Calculated properties

[PBEsol] rhombohedral LaFeO3, +1.2% (0001) biaxial strain (remark: doubtful): E_strain = 2.903 meV atom⁻¹, average in-plane stress (tensile positive) = 3.319 GPa
[DD-r2SCANH] Ca1 Cs1 F6 Sc1 (P-6): computed energy band gap = 11.16 eV
[PET-OMat-S (machine-learned potential)] LaCoP (I41md): volume = 18.9 Å³ per atom
[PET-OMat-S (machine-learned potential)] 3R-AgGaO2: volume = 12.5 Å³ per atom [experimental value: AgGaO2 (Pna21): volume 13.59 Å³/atom (293 K, diffraction)]
[HSE12s] NbAuAl (I4mm): mean density of states in a window of roughly ±0.2 eV centred on EF = 0.445 states/eV per atom, Fermi-surface average of vF = 4.622 10⁵ m/s
[r2SCAN+SOC] Al1 Hg3 La1 (I4mm), -1% (001) biaxial strain: volume = 23.6 Å³ per atom
[PBEsol] N1 Sc1 Sn1 Zr1 (P-6m2): lowest q = 0 optical phonon frequency ν_opt (minus sign if imaginary) = 65.44 cm⁻¹, phonon-limited basal-plane resistivity at room temperature = 16.80 μΩ cm, phonon-limited electrical resistivity ρc at room temperature = 119.4 μΩ cm, electron-phonon coupling constant λ = 0.358, electron MFP at room temperature = 8.156 nm
[HSE06] Cu2ZnSiSSe3 (Cm), -0.8% biaxial strain in the (001) plane: longest Se bond length in the first coordination shell = 2.490 Å, out-of-plane strain normal to (001) = 0.927 %
[PBEsol0] rhombohedral Al4C3 (R-3m): computed energy band gap = 2.85 eV [experimental value: band gap 3.0 eV (approximate value)]
[r2SCAN+rVV10] hexagonal GeSe: lowest q = 0 optical phonon frequency ν_opt (minus sign if imaginary) = 20.25 cm⁻¹
[r2SCANh] Cd1 In2 S1 Se2 Te1 (P1) (remark: doubtful: it includes the strain energy of another functional's geometry): mixing energy relative to CdIn2S2Se2 and CdIn2Te2Se2 in the C2 structure = 3.942 meV atom⁻¹
[r2SCAN] Cu2 In2 S1 Se2 Te1 (C2): mean bond length at the Se site for 4-fold coordination = 2.538 Å, mean bond length at the Te site for 4-fold coordination = 2.685 Å